DFT results

NiSi₆₄ (space group R3̄m, No. 166), C interstitial; DFT (r2SCAN); volume that one added C atom takes up: 4.8 Å³; change of the cell's net moment with one C atom added: 0.00 μB
Ni₁₆ZrSi₁₅O₄₈ (space group P1, No. 1); r2SCAN+U; bulk modulus: 115 GPa
PbAs₂O₆ (space group P3̄1m, No. 162), (112̄2) surface plane; DFT (r2SCAN); surface energy: 0.56 J/m²
BaAg₂MnV₂O₈ (space group P3̄, No. 147); r2SCAN+U; calculated least direct gap: 2.56 eV; calculated band gap with spin-orbit coupling: 2.56 eV
Zr₅AgPb₃ (space group P6₃/mcm, No. 193); DFT (r2SCAN); shear modulus: 53 GPa; Young's modulus: 136 GPa
HgSn₄S₈ (space group R3̄m, No. 166); r2SCAN+rVV10; energy of the cheapest swap of two unlike atoms: 0.22 eV
LaRuGa₂ (space group Pnma, No. 62); r2SCAN+rVV10; volume: 19.6 Å³ per atom
Sr₂InGe₃ (space group Pnma, No. 62); DFT (r2SCAN); volume: 27.1 Å³ per atom
paraelectric BaAl₂O₄, (0001) surface plane, atoms: as cut; r2SCAN+rVV10 (remark: from the mean of two faces 1.3 eV apart); semilocal ionisation energy: 4.72 eV; semilocal electron affinity: 0.30 eV
Hg₃In₂Te₆ (space group C2, No. 5); r2SCAN+rVV10; shear modulus: 14 GPa; Young's modulus: 36 GPa
CrB-type TaB, (150) surface plane; DFT (r2SCAN); surface energy: 3.67 J/m²
Sc₄ZrN₄ (space group I4/m, No. 87), (310) surface plane; r2SCAN+rVV10; work function: 2.61 eV
PbSnTe₂ (space group R3̄m, No. 166); DFT (r2SCAN); formation energy: -0.38 eV per atom
Fe₃Co₄Ge (space group P4/mmm, No. 123); DFT (r2SCAN); magnetic moment: 1.97 μB per atom
Na₂ThCl₆ (space group P4₂/mnm, No. 136); hybrid DFT (HSE06); calculated band gap: 6.26 eV
LiMoS₂ (space group P1̄, No. 2); DD-r2SCANH with spin-orbit coupling; excess of the least direct gap over the band gap by DD-r2SCANH: 0.01 eV
Zr₃Pd₃Sb₄ (space group I4̄3d, No. 220), (110) surface plane; RPBE (remark: relaxed again to a volume 10% larger than its try's); adsorption energy of C by RPBE: 2.55 eV
La4Se7S (space group P1); r2SCAN+rVV10; bulk modulus: 70 GPa
LaYO₂ (space group R3̄m, No. 166), (011̄2) surface plane; DFT (r2SCAN); adsorption energy of whole H2 in r2SCAN: -0.08 eV
MgTi₃N₄ (space group I4/mmm, No. 139), (001) surface plane; r2SCAN+rVV10; surface energy: 1.67 J/m²
GdMgGa (space group P-62m); DFT (r2SCAN) (remark: the magnetic order is undecided); largest atomic moment: 7.20 μB; magnetisation: 0.00 T; size of the spin polarisation at Fermi level: 0.00 %; lead of parallel spins over the best other order: -30 meV per magnetic atom
Cu₂Sn (space group P4/nmm, No. 129); r2SCAN+rVV10; magnetic moment: 0.00 μB per atom
Ti₃W₂O₁₂ (space group Pbcn, No. 60), Rb interstitial; r2SCAN, against HSE06's band edges; defect's donor level, below the conduction-band bottom: 0.27 eV; defect's deepest level, from the nearer band edge: 0.27 eV
clinopyroxene MgGeO3 (space group C2/c); a hybrid's calculation of manganese's light (HSE06 ΔSCF on r2SCAN+U's structure, scaled to measurement); energy of Mn²⁺'s emission: 1.843 eV